Calculated properties

| Crystal | Space group | Case | Functional | Result | experiment |
|---|---|---|---|---|---|
| C18H18Br2N2O2 | P-1, no. 2 | - | evGW@r2SCAN | calculated direct band gap 6.326 eV | - |
| GaLuF6 | R-3, no. 148 | - | hybrid DFT (HSE06) | calculated direct band gap 8.776 eV | - |
| alpha-cristobalite GeO2 | - | -2.4% strain applied along the [110] axis | GW (G0W0 from PBEsol) | calculated direct band gap 5.989 eV | unstrained GeO2 (rutile, P42/mnm): band gap 4.68 eV (10 K, optical absorption) |
| body-centered cubic Ag3PO4 | - | - | DFT (r2SCAN) | calculated direct band gap 0.689 eV | - |
| HfSrS3 | R-3, no. 148 | - | TASK | calculated direct band gap 3.621 eV | - |
| ordered Ga0.5Al0.5Se | P-6m2, no. 187 | (0001)-plane biaxial strain: -3% | DD-r2SCANH | calculated direct band gap 3.542 eV; median energy of optical excitations 6.498 eV | - |
| CdCuAgSiTe4 | I-4, no. 82 | +1.6% biaxial strain in (001), no Poisson relaxation | mTASK | calculated direct band gap 1.114 eV | - |
| In2Ga2BaO7 | R32, no. 155 | - | hybrid DFT (HSE06) | calculated direct band gap 3.225 eV | - |